| formula | symmetry | case | method | remark | result | measured |
|---|---|---|---|---|---|---|
| BiOF | R-3m, #166 | in the ErOF lattice | r2SCAN0 | - | calculated E_g^dir 5.426 eV | unstrained BiOF (P4/nmm): band gap = 3.64 eV (optical gap) |
| NaAlH4 | Cmcm, #63 | - | HSE06 hybrid DFT | - | calculated E_g^dir 6.189 eV | - |
| HfFeIrAl | F-43m | - | HISS | - | calculated E_g^dir 2.100 eV; m_h* (harmonic average over directions) 0.329 m_e | - |
| KSrBiI6 | P312, #149 | in the KCaBiI6 lattice | DFT-LDA | - | calculated E_g^dir 2.669 eV | - |
| GaNbO4 | I41md | - | DFT (PBEsol) | - | calculated E_g^dir 1.878 eV | - |
| wurtzite ZnS | - | at a pressure of 2 GPa | HSE06 hybrid DFT | - | calculated E_g^dir 3.427 eV | ZnS (2H, P63mc) at ambient pressure: band gap = 3.91 eV (2 K, gap at Gamma) |
| RbLi2BiBr3Cl3 | P1, #1 | ε_biax = +1% in the (100) plane, all other strains zero | HISS | - | calculated E_g^dir 4.855 eV | - |
| Ba2LaNbO6 | C2/m, #12 | - | r2SCAN+D3(BJ) | - | calculated E_g^dir 3.737 eV | - |
| LiClF2 | C2/m, #12 | - | HSE06 hybrid DFT | - | calculated E_g^dir 3.801 eV | - |
| Ga5NP3As | Imm2 | - | MS2 | - | calculated E_g^dir 0.744 eV | - |
| CdS | R3m, #160 | under biaxial strain of +1.5% in the (0001) plane | DD-RSH-CAM | - | calculated E_g^dir 2.589 eV | unstrained CdS (P63mc): band gap = 2.42 eV |
| Al2GeS | I-42d, #122 | under biaxial strain of -1% in the (110) plane | PBE0+SOC | - | calculated E_g^dir 2.698 eV; E_strained − E_unstrained 2.047 meV/atom; average in-plane normal stress (+ tensile, − compressive) -1.508 GPa | - |
| Na2ThAs2 | P-3m1, #164 | - | DD-r2SCANH | - | calculated E_g^dir 2.426 eV | - |
| K6OPo2 | P-3m1 | - | MS-B86bl | - | calculated E_g^dir 1.426 eV | - |
| ordered Sn0.2Ge0.8Se0.8Te0.2 | R3m, #160 | - | optB86b-vdW | - | calculated E_g^dir 0.367 eV | - |
| SrY2F8 | C2/m, #12 | uniaxial [001] strain of -0.5% | optB86b-vdW | - | calculated E_g^dir 7.233 eV | - |
| NaCd2AlS4 | I-42m, #121 | in the AgCd2AlS4 lattice | AM05 | - | calculated E_g^dir 2.344 eV | - |
| Ag2PtF6 | R-3 | +2.25% shear strain between [1-100] and [0001] | DFT-LDA | doubtful: it relaxed to a cell whose proportions differ from the given one's by over 8% | calculated E_g^dir 1.929 eV | - |
| Fr2AsIBr4 | I4mm, #107 | in the Fr2PIBr4 lattice | HSE06 hybrid DFT | - | calculated E_g^dir 3.436 eV | - |
| K2GaBiO4 | P2/m, #10 | - | HISS+SOC | - | calculated E_g^dir 3.423 eV | - |
| BaCaAuBi | F-43m, #216 | - | HSE06 hybrid DFT | - | calculated E_g^dir 1.006 eV | - |
| CsInF2Cl2 | P4/mmm, #123 | - | HSE06 hybrid DFT | - | calculated E_g^dir 5.032 eV; median energy of optical excitations 12.10 eV | - |
| La2Hf2O7 pyrochlore | - | - | HSE06 hybrid DFT | - | calculated E_g^dir 5.986 eV | - |
| As2S2Te | R3m, #160 | - | r2SCAN+SOC | - | calculated E_g^dir 0.856 eV | - |
| Ca6Se3TeS2 | C2/m | - | DFT (PBEsol) | - | calculated E_g^dir 1.747 eV | - |
| PbCd3Se2S2 | C2, #5 | +1.5% [001]/[010] shear strain | HSE06 hybrid DFT | - | calculated E_g^dir 2.667 eV | - |
| Pb2CdS2Se | Cm, #8 | ε_biax = +3% in the (001) plane, all other strains zero | LC-ωPBE+SOC | - | calculated E_g^dir 5.075 eV | - |
| CsRbLi2ZrSe4 | P2 | - | r2SCAN meta-GGA | - | calculated E_g^dir 2.899 eV | - |
| Sr2CAs2ClBr | Cm, #8 | uniaxial [010] strain of -1% | r2SCAN meta-GGA | - | calculated E_g^dir 1.613 eV | - |
| Al3B2As5 | Imm2, #44 | under biaxial strain of +3% in the (100) plane | mBJ | - | calculated E_g^dir 1.386 eV | - |
| ordered In0.25Al0.75P0.5As0.5 | Cmm2, #35 | - | TASK | - | calculated E_g^dir 2.242 eV | - |
| Sn4SeTe3 | R-3m | on the lattice of Pb4SeTe3 | DFT (PBEsol) | doubtful: the gap is so narrow that the bands may be crossed or inverted | calculated E_g^dir 0.037 eV | - |